DFT results

WNb (010) (space group Cmmm) (9.0 Å film) was studied in PBEsol (remark: doubtful: it includes the strain energy of another functional's geometry), where its surface formation energy equals 2.9 J/m2.

Within AM05, a neutral O vacancy (site 4 of 4) in KLaFeTaO6 (space group P4mm) (30-atom cell) (remark: not the ground state) is found to have a D(E) averaged from about 0.4 eV below to about 0.4 eV above EF of 0.275 states/eV per atom, a spin polarization P close to the Fermi level of -59.44 %, a total spin moment per cell of 10.79 μB and a max. atomic spin moment ms of 3.534 μB.

The (100) surface of VRh2Sn (space group I4/mmm) (4.0 Å film) was studied in PET-OMat-S (machine-learned potential), where its surface formation energy equals 1.6 J/m2.

Within PBE+D3, the (001) surface of LiAlO2 (space group P41212) (9.4 Å film) is found to have a computed band gap of 3.9 eV.

Within AM05, Cd4S3Te (space group R-3m) (remark: doubtful: it includes the strain energy of another functional's geometry) is found to have a formation energy of -0.4 eV/atom.

Within PBE, MoTaN2 (10-10) (space group P-3m1) (10.0 Å film) is found to have a work function φ of 4.2 eV.

The (001) surface of karrooite (Ti2MgO5) (space group Cmcm) (15.0 Å film) was studied in PBE, where its electron affinity χ equals 3.9 eV.

Within MACE-MPA-0 (machine-learned potential), 4H-Si is found to have an average volume per atom of 20 Å³/atom. When Si (Fd-3m) is measured, the volume is 20.02 Å³/atom (300 K, diffraction).

Within PBEsol, TiWO4 (space group Pmma) is found to have a cell length a of 3.933 Å, a lattice parameter b of 3.827 Å, a c-axis length of 8.957 Å, a mass density of 7.285 g cm⁻³, a mean distance to the closest neighbouring atom of 1.924 Å and a minimum atomic pair distance r_min of 1.886 Å.

Within PBE, SnPbTe2 (11-20) (space group R-3m) (6.8 Å film) is found to have a surface formation energy of 0.4 J/m2.

Within PBE, rutile-type CrO2 (100) (8.9 Å film) is found to have a mean distance to the closest neighbouring atom of 1.841 Å, a geometric slab thickness excluding atomic radii of 8.508 Å and a minimum atomic pair distance r_min of 1.776 Å.

The (100) surface of Pd2GeSi (space group Pmn21) (3.5 Å film) was studied in PBEsol, where its surface formation energy equals 1.4 J/m2.

Within HSE06+D3(BJ), a neutral O vacancy (V(O)) in anti-Ruddlesden-Popper Ca4Sb2O (space group I4/mmm) (35-atom cell) is found to have a computed energy separation between the highest filled and lowest empty states of 0.855 eV.

Within PBEsol, CdZnBe2O4 (space group Pm) (remark: doubtful) is found to have a harmonic average of the effective mass of holes over crystal directions of 0.940 m0.

SnHfTe2S2 (space group P2/m) was studied in LDA, where its average volume per atom equals 26 Å³/atom.

Within PBE, ZrHfSr2O6 (space group I4/m) (remark: without LO-TO splitting) is found to have a maximum zone-center phonon frequency (no LO-TO splitting) of 790 cm⁻¹.

In4Ga2PNAs4 (space group C222) was studied in r²SCAN+D3(BJ) (remark: doubtful: the step to a band edge, which was taken from another method's bands, may not hold here), where its computed energy separation between the highest filled and lowest empty states equals 0.000 eV.

W3Ta2Ti (space group P2/m) was studied in EAM (force field), where its bulk modulus B0 equals 220 GPa.

Within PBE, the (100) surface of TiNbSi2 (space group Immm) (5.4 Å film) is found to have a mean distance to the closest neighbouring atom of 2.583 Å, a geometric slab thickness excluding atomic radii of 3.671 Å and a minimum atomic pair distance r_min of 2.555 Å.

Within r2SCAN, α-cristobalite SiO2 (001) (21.1 Å film) is found to have a surface formation energy of 2.2 J/m2. When SiO2 (amorphous) is measured, the mean surface energy is 0.26 J/m² (296 K, total surface energy, anhydrous, heat of solution).

Within r²SCAN+D3(BJ), a two-dimensional crystal of Mo3W2S3Se7 (space group Cm) (2 layers) is found to have a computed direct band gap of 1.485 eV.

TaLaO4 (space group P2/c) was studied in MACE-MPA-0 (machine-learned potential), where its average volume per atom equals 14 Å³/atom. Experimentally, TaLaO4 (Cmc21) has a volume of 13.72 Å³/atom (diffraction).

A neutral I vacancy (V(I)) in demicheleite-(I) (BiSI) (24-atom cell) was studied in PBEsol+D3(BJ) (remark: doubtful: it relaxed to a cell whose proportions differ from the given one's by over 8%), where its computed maximum gap around the Fermi energy equals 1.062 eV and its computed energy separation between the highest filled and lowest empty states equals 0.000 eV. Experiment gives undoped BiSI (Pnma) a band gap of 1.59 eV.

Within PBEsol, Ba2SiGe3 (space group Imm2) is found to have a formation energy of -0.5 eV/atom.